Computed values

r2SCAN+rVV10 predicts that BaAgBi [P6<sub>3</sub>/mmc] has a mean atomic volume of 32.7 Å³/atom. When it is measured, the volume is 32.39 Å³/atom (diffraction).
optB86b-vdW gives thorium oxyselenide (ThOSe) [P4/nmm] a mean atomic volume of 19.0 Å³/atom. Experimentally, it has a volume of 19.10 Å³/atom (diffraction).
r²SCAN gives HfPoS [Pnma] a mean atomic volume of 29.5 Å³/atom.
r2SCAN+rVV10 predicts that the KPtSb (0001) surface [P6<sub>3</sub>/mmc] has a γ<sub>surf</sub> of 0.49 J m⁻².
r2SCAN+rVV10 predicts that the (0001) surface of TlScTe2 [R-3m] (another cut) (remark: may be polar) has a γ<sub>surf</sub> of 0.68 J m⁻².
VASP (PBEsol with hybrid band edges) gives ZnSe, doped with 10^19.55 cm⁻³ N, grown at 700 °C with anion share 0.45 and 10^0 bar of hydrogen (remark: an upper limit) a log10 of the free hole concentration p in cm⁻³ of 0.0000.
r²SCAN predicts that Ac<sub>2</sub>Pt [Pnma] has a mean atomic volume of 35.6 Å³/atom.
r2SCAN+rVV10 gives the orthorhombic germanium monosulfide (100) surface [Pnma] an E<sub>vac</sub> − E<sub>VBM</sub> of 5.07 eV. Experimentally, GeS (orthorhombic layered, Pnma) has an ionisation energy of 5.74 eV (XPS).